Calculated properties

1. monoclinic BiSb5Se9 (space group Cm): HSE06+D3 enthalpy of mixing ΔH_mix from the R-3m end members Bi2Se3 and Sb2Se3 -0.730 meV/atom
2. chalcopyrite CdGeAs2: MN15 calculated maximum gap around the Fermi energy 1.668 eV, calculated HOMO-LUMO gap 1.668 eV [experiment: band gap = 0.57 eV]
3. orthorhombic La-Ni-Zn compound La2NiZn3 (space group Pmm2): AM05 density of states within about 0.4 eV of the Fermi energy 0.881 states/eV per atom
4. orthorhombic lanthanum yttrium iridium oxide LaY2IrO7 (space group Cmcm): HSE06 (remark: doubtful: it includes the strain energy of another functional's geometry) E_f -2.8 eV/atom
5. HfMoSn3Se10 (space group Cm): r²SCAN+rVV10+SOC (remark: doubtful: it includes the strain energy of another functional's geometry) E_f -0.6 eV/atom
6. monoclinic molybdenum arsenide MoAs2 (space group P21): r²SCAN density of states within about 0.4 eV of the Fermi energy 0.226 states/eV per atom
7. tetragonal Ti-Mo-Au compound Ti2MoAu (space group P4/mmm): r²SCAN density of states within about 0.4 eV of the Fermi energy 0.805 states/eV per atom
8. hexagonal Mg-Zn compound Mg5Zn(11-20) surface (space group P-6m2), t_film = 6.3 Å: PBEsol density of states within about 0.2 eV of the Fermi energy 0.470 states/eV per atom
9. orthorhombic Mn-Cr-Ga compound Mn3CrGa2 (space group Amm2): RPA@r²SCAN enthalpy of mixing ΔH_mix from the I4/mmm end members Mn2Ga and Cr2Ga -8.221 meV/atom
10. hexagonal Ti-Pd-Al compound TiPdAl (space group P63/mmc): r²SCAN calculated bandgap energy 0.0 eV
11. orthorhombic Nb-V-Ru compound Nb2V3Ru3 (space group Cmmm): MS-PBEl (remark: doubtful: it includes the strain energy of another functional's geometry) enthalpy of mixing ΔH_mix from the Cmmm end members V5Ru3 and Nb5Ru3 43.78 meV/atom
12. cubic NaNbO3: HSE06 calculated bandgap energy 3.0 eV [experiment: band gap = 3.29 eV (cubic perovskite)]
13. monoclinic Ni2VPO7 (space group Cm), Cr(Ni) center, 1 out of 6: r²SCAN (remark: doubtful: two programs disagree under PBEsol) maximum local spin moment 2.516 Bohr magnetons
14. Y2Pt2Sn (space group P4/mbm), (100) surface, 11.4 Å film: HISS+SOC vacuum work function 3.1 eV
15. tetragonal Sc-Mn-Pt compound ScMnPt2 (space group I4/mmm): PBEsol cell volume per atom 16 Å^3/atom
16. monoclinic calcium magnesium sulfide Ca5MgS6 (space group C2/m): LDA (remark: doubtful) electron effective mass m* 0.42 m_e
17. Ag8P (space group I4/mmm), (110) surface, 12.1 Å film: PBEsol density of states within about 0.2 eV of the Fermi energy 0.316 states/eV per atom
18. tetragonal hafnium titanium chromium nitride Hf2TiCrN4(100) surface (space group I-4m2), t_film = 8.8 Å: r²SCAN+rVV10 (remark: doubtful: it includes the strain energy of another functional's geometry) surface formation energy 1.6 J/m^2
19. CaTaIr (space group P4/nmm), (101) surface, 15.0 Å film: PBEsol calculated bandgap energy 0.0 eV
20. Cs2LuAgCl6 (space group Fm-3m), neutral Ag-on-Cs antisite, 40-atom cell: r²SCAN mean outward NN displacement Δr around the defect -0.013 Å, largest host-atom relaxation distance 0.820 Å
21. rhombohedral tin oxide Sn2O3 (space group R-3), 2D form, 2 ML: LDA electron effective mass m* 0.92 m_e
22. W2Sn2Te3S5 (space group P1): HSE06 (remark: doubtful: it includes the strain energy of another functional's geometry) enthalpy of mixing ΔH_mix from the Cm end members WSnTe4 and WSnS4 0.234 meV/atom
23. monoclinic copper mercury fluoride CuHgF5 (space group C2/m), Al(Hg) center, 1 out of 4: PET-OMat-S (machine-learned potential) ΔE_sub -8.3 eV
24. tetragonal In2GaAsSb2 (space group I-4m2), Pb(In) center, 1 out of 10: r²SCAN+SOC (remark: doubtful: it includes the strain energy of another functional's geometry) ΔE_sub 1.1 eV
25. Ti3Fe2Pd (space group P4/mmm), (110) surface, 4.1 Å film: HSE06 density of states within about 0.2 eV of the Fermi energy 0.500 states/eV per atom
26. orthorhombic Pt-Au compound Pt3Au(110) surface (space group Pmmm), t_film = 11.4 Å: r²SCAN+SOC vacuum work function 5.6 eV
27. orthorhombic Pd-In compound Pd2In (space group Pnma): PBEsol density of states within about 0.4 eV of the Fermi energy 0.405 states/eV per atom
28. IrNi5 (space group Cm), (010) surface, 3.8 Å film: PBEsol vacuum work function 4.7 eV
29. LiNbO3-type MgTiO3: DD-r²SCANH median optical excitation energy 9.218 eV
30. cubic Cr-Fe-Co-Ga compound CrFeCoGa (space group F-43m): r²SCAN (remark: doubtful) density of states within about 0.2 eV of the Fermi energy 0.279 states/eV per atom, average vF 1.608 10⁵ m/s, spin polarization ratio near the Fermi energy 85.02 %, maximum local spin moment 2.363 Bohr magnetons
31. orthorhombic Ti-Mo-Co compound Ti6MoCo5 (space group Cmmm): MACE-MPA-0 (machine-learned potential) lowest zone-center optical phonon frequency (negative if imaginary) 121.7 cm^-1
32. monoclinic iron cobalt rhodium arsenide FeCoRh2As4 (space group Cc): HSE06 (remark: doubtful: it includes the strain energy of another functional's geometry) E_f -0.3 eV/atom